Computed values

Calculations on LiAgS (F-43m) with rSCAN yield an electron effective mass of 0.17 m₀. Calculations on ScInAl2N4 (C2/m) (+1% biaxial strain in the (001) plane) with r2SCAN yield a d_max from Al to its first coordination shell of 2.134 Å and an out-of-plane strain normal to (001) of -0.680 %. Calculations on CrP (I41md) with PBEsol yield a V/N of 11.9 Å^3/atom. In the lab, CrP (Pnma) shows a volume of 12.47 Å³/atom (diffraction). Calculations on LiS7Se (Cm) with HSE06+D3(BJ) yield a lowest ω_opt(Γ) (< 0 if imaginary) of -126.7 cm⁻¹. With LDA, we obtain for CaY2Au3 (P4/mmm) a mean density of states in a window of roughly ±0.4 eV centred on EF of 0.609 states/eV per atom. Calculations on TaNi5 (Cmmm) (-1.5% biaxial strain in the (001) plane) with r2SCAN yield a d_max from Ta to its first coordination shell of 2.563 Å and an out-of-plane strain normal to (001) of 1.740 %. Calculations on CdCu2SSiTe3 (Cm) with r2SCAN yield a formation enthalpy of -0.31 eV/atom. Calculations on Zr4Au3In (P4/mmm) with BEEF-vdW yield a formation enthalpy of -0.40 eV/atom. Calculations on Ag2GaInO4 (Pmma) with PBEsol yield a computed minimum direct band gap of 0.426 eV. With PBEsol, we obtain for HgSc2SeTe3 (P1) a V/N of 33.2 Å^3/atom. Calculations on In4P4SeZn (R3m) with HSE06 yield a computed band gap of 1.32 eV. With HSE12+SOC, we obtain for MoRh2Zn (P4/mmm) a V/N of 13.8 Å^3/atom.